Computed values

crystal, space group, functional, cell volume per atom [Å³ per atom], experiment
TlBiNiCl₆, No. 149, r2SCAN+U+rVV10, 29.2, -
12H-Na₂Ba₆Mn₂Ru₂O₁₇, -, r2SCAN+U, 15.0, volume 15.00 Å³/atom (diffraction)
Y₂Mn₄Al₃C₃, No. 15, r2SCAN, 13.9, -
NiAl, C2/m, r2SCAN, 11.9, NiAl (Pm-3m): volume 11.96 Å³/atom (diffraction)
NaAc₂PaSe₆, No. 146, r2SCAN+rVV10, 31.5, -
VFe₃Pt₁₂, No. 123, r2SCAN, 14.7, -
Ba₂SnAsP, No. 11, r2SCAN+rVV10, 32.4, -
LaMgPt₂Al, No. 119, r2SCAN, 20.3, -
Pt₁₂CuZn₃, No. 123, r2SCAN, 14.7, -
RuAl₂, No. 139, r2SCAN, 13.7, -
Ba2TaS4, I4/mmm, r2SCAN+rVV10, 25.7, -
Tl₃CaMn₂Cl₉, No. 164, r2SCAN+U+rVV10, 26.4, -
Rb2TlTaSe4, I-42m, r2SCAN+rVV10, 33.2, -
SrYAuS3, P21/m, r2SCAN, 23.6, -
NiCo₅Se₈, No. 216, r2SCAN, 17.3, -
Hf4Cu2O, Fd-3m, r2SCAN, 15.9, -
MgPdGa₄, No. 63, r2SCAN, 17.4, -
ScMnCoP₂, No. 119, r2SCAN, 12.8, -
ScRhIrSi₂, No. 119, r2SCAN, 15.5, -
TlIn₂GaBr₄, No. 10, r2SCAN+rVV10, 34.0, -
Ra₆NpO₈, No. 225, r2SCAN+U, 23.6, -
Sr₃Pt₂Ga₉, No. 71, r2SCAN, 20.4, -
BaTi₂P₂O, No. 123, r2SCAN, 19.1, -
KTlAgF₆, No. 5, r2SCAN, 18.3, -
Tl₂NiIrO₆, No. 12, r2SCAN+U, 11.8, -
Sr₂Pt₂Sb, No. 15, r2SCAN+rVV10, 24.4, -
Rb2PdWS4, Fddd, r2SCAN+rVV10, 27.1, -
CoRhPt, No. 12, r2SCAN, 13.6, -
NaAlGe, P4/nmm, r2SCAN, 21.1, volume 21.46 Å³/atom (diffraction)
Ba₃Cr₂O₈ (barium chromate(V)), No. 9, r2SCAN+U, 15.7, Ba3Cr2O8 (R-3m): volume 15.74 Å³/atom (diffraction)
RbCuAmS₃, No. 63, r2SCAN+rVV10, 24.4, -
Li₄V₂OF₇, No. 8, r2SCAN+U, 10.5, -